DFT results

## ordered KTa₀.₅Nb₀.₅O₃ (space group #99), -1% biaxial strain in the (001) plane
vdW-DF-C09 results
strain energy per atom: 3.640 meV per atom
average in-plane normal stress (+ tensile, − compressive): -4.563 GPa

## ε-SnAg₃ (space group #59), +0.75% biaxial strain in the (001) plane
GGA-PBE results
DOS near E_F (about ±0.2 eV): 0.280 states/eV per atom
average in-plane normal stress (+ tensile, − compressive): 0.630 GPa

## Ga2TeSe (space group R3m)
PBE+D3(BJ) results
lattice constant a: 3.940 Å
lattice parameter c: 24.33 Å
theoretical density: 5.269 g/cm3
avg. NN distance r_NN: 2.518 Å

## Ga2PAs (space group P-4m2)
GGA-PBE results
mean atomic volume: 22.2 Å³ per atom

## AlCuI₄, two-dimensional structure
GGA-PBE results
conduction band minimum below the vacuum level: 4.21 eV

## cubic strontium hafnate
SevenNet-0 (machine-learned potential) results
remark: without LO-TO splitting
highest Γ-point phonon frequency: 553 cm⁻¹

## Sr2TiNbO6 (space group P4/mmm), +3% uniaxial strain along [100]
GGA-PBEsol results
DOS near E_F (about ±0.2 eV): 0.201 states/eV per atom
strain energy per atom: 10.14 meV per atom
longitudinal stress in uniaxial tension (+) or compression (−): 8.565 GPa

## ZnCoPb₂S₄ (space group #123)
BLYP results
total magnetic moment per atom: 0.20 μB per atom

## ordered Ba₀.₅Sr₀.₅TiO₃ (space group #99)
LDA results
mean atomic volume: 11.9 Å³ per atom

## Ga₄ScYN₆ (space group #8), -1.2% biaxial strain in the (001) plane
GGA-PBE results
theoretical E_g (direct): 2.837 eV

## wurtzite zinc sulfide (space group #186), +3% uniaxial strain along [1-100]
LDA results
electron effective mass m*: 0.17 m_0
lab value: unstrained ZnS (P63mc): electron mass 0.28 m_e (experimental value quoted from Madelung's 1992 compilation)

## zirconium silicate (space group #30), on the lattice of ZrTiO4
GGA-PBEsol results
remark: doubtful
orientationally averaged effective hole mass (harmonic average): 2.303 m_0

## NbTiO₄ (space group #119), +1.6% uniaxial strain along [110]
LDA results
DOS near E_F (about ±0.2 eV): 0.673 states/eV per atom
largest atomic spin magnetic moment: 0.001 Bohr magnetons

## MgSnO3 (space group Pm-3m)
GGA-PBEsol results
mean atomic volume: 12.6 Å³ per atom

## B₂NP (space group #187)
r2SCAN+D3(BJ) results
minimum optical phonon frequency ω_min at the Γ point (imaginary modes negative): -204.9 cm⁻¹

## AlB₃N₂P₂ (space group #160)
GFN1-xTB (tight binding) results
mean atomic volume: 10.5 Å³ per atom

## PtNi4Zn5 (space group C2/m), +1.5% uniaxial strain along [100]
GGA-PBEsol results
lattice constant a: 7.775 Å
b-axis length: 3.772 Å
lattice parameter c: 8.298 Å
theoretical density: 10.37 g/cm3
avg. NN distance r_NN: 2.480 Å
smallest first-neighbour distance of nickel: 2.455 Å

## ScVCl8 (space group P2)
PBE+D3(BJ) results
theoretical density: 2.531 g/cm3
avg. NN distance r_NN: 2.282 Å
lattice constant a: 5.954 Å
b-axis length: 7.132 Å
lattice parameter c: 6.086 Å
lattice angle β of the conventional cell: 105.5 deg

## GaNi₄La (space group #187)
GGA-PBEsol results
theoretical density: 8.470 g/cm3
avg. NN distance r_NN: 2.500 Å
lattice constant a: 5.115 Å
lattice parameter c: 3.837 Å
avg. NN distance at the Ga site (6 neighbors): 2.439 Å

## PtGe4STe4 (space group Cm)
LDA results
remark: doubtful: it includes the strain energy of another functional's geometry
enthalpy of formation: -0.05 eV per atom

## Ba2ZrTiO6 (space group Amm2), +1.5% biaxial strain in the (001) plane
GGA-PBE results
electron effective mass m*: 0.76 m_0

## KLaH2 (space group P-3m1)
GGA-PBEsol results
remark: doubtful
DOS near E_F (about ±0.2 eV): 0.338 states/eV per atom

## Ga₃Er (space group #221), at 5 GPa
r²SCAN results
total magnetic moment per atom: 0.67 μB per atom

## corundum-type indium oxide (space group #167)
optB88-vdW results
theoretical E_g (direct): 1.039 eV
lab value: In2O3 (cubic bixbyite, Ia-3): band gap 2.7 eV (single crystal, photoemission)